Computed values

Calculations on Sc2InYN4 [R-3m] with PBEsol yield a static dielectric constant of 51.7.
Calculations on Li2AgBiCl6 [No. 146] with r2SCAN yield a static dielectric constant of 13.0.
With PBEsol, we obtain for Mg4HgO5 [C2/m] a static dielectric constant of 17.5.
Calculations on Cs3K2AuSb2 [R-3m] with PBEsol yield a static dielectric constant of 13.9.
With PBEsol, we obtain for Sc2O2S [P-3m1] a static dielectric constant of 18.3.
With PBEsol, we obtain for Ag4TiTe3S [No. 8] (remark: doubtful) a static dielectric constant of 11.8.
With PBEsol, we obtain for Na2YBiO4 [P2/m] a static dielectric constant of 37.7.
Calculations on RbAcSe2 [P63/mmc] with PBEsol yield a static dielectric constant of 11.6.
Calculations on Cs3PS3 [No. 160] (+1.5% uniaxial strain along [1-100]) with PBEsol yield a static dielectric constant of 9.6.
With PBEsol, we obtain for LaYV2O8 [I-4m2] a static dielectric constant of 12.5.
Calculations on lithium platinate (Li2PtO3) [No. 12] (at 15 GPa) with PBEsol yield a static dielectric constant of 12.4.
Calculations on K2SiCl6 [Fm-3m] with PBEsol yield a static dielectric constant of 7.5.
Calculations on BaSr3Mg2Sb4 [No. 8] with r2SCAN yield a static dielectric constant of 14.5.
With r2SCAN, we obtain for KGaGeSeS3 [No. 1] a static dielectric constant of 7.6.
With r2SCAN, we obtain for Ga2AlP2As [No. 8] (-0.8% uniaxial strain along [100]) a static dielectric constant of 11.2.
With PBEsol, we obtain for Al2AsP [No. 160] a static dielectric constant of 11.0.
With PBEsol, we obtain for BaMgO2 [No. 129] a static dielectric constant of 22.0.
With PBEsol, we obtain for Li5NI2 [No. 71] a static dielectric constant of 8.2.
With PBEsol, we obtain for AcInTe2 [No. 11] a static dielectric constant of 27.2.
Calculations on MgAl2SnO6 [No. 146] (+1% biaxial strain in the (0001) plane) with r2SCAN yield a static dielectric constant of 11.0.
With PBEsol, we obtain for TiPtO4 [No. 109] (remark: doubtful) a static dielectric constant of 37.9.
Calculations on Li2PbI4 [C2/m] with r2SCAN yield a static dielectric constant of 10.4.
Calculations on Na2KAt3 [P-3m1] with PBEsol yield a static dielectric constant of 7.2.
When SiO2 (phase not stated) is measured, the static permittivity is 3.9. With r²SCAN+D4, we obtain for silicon dioxide (SiO2) [No. 20] a static dielectric constant of 3.9.
Calculations on AlGaP2 [No. 31] with r²SCAN+D3(BJ) yield a static dielectric constant of 10.1.
With PBEsol, we obtain for SrMg2H6 [No. 162] a static dielectric constant of 21.9.
Calculations on InGa2Al3P6 [No. 156] with r2SCAN yield a static dielectric constant of 10.5.
With PBEsol, we obtain for NaCaInF6 [No. 143] a static dielectric constant of 9.8.
Measurements on unstrained CuAlO2 (R-3m) find a static permittivity of 5.5 (single crystal, along c, polarized infrared reflectance). With r²SCAN+D4, we obtain for 3R-cuprous aluminate (+1.6% uniaxial strain along [11-20]) a static dielectric constant of 9.0.
Calculations on K2HOCl [P21/m] (+1% uniaxial strain along [001]) with PBEsol yield a static dielectric constant of 6.9.
With PBEsol, we obtain for GaHBr [No. 12] a static dielectric constant of 20.8.
Calculations on lithium orthothiophosphate (Li3PS4) [No. 121] (on the lattice of Li3PSe4) with PBEsol yield a static dielectric constant of 17.4.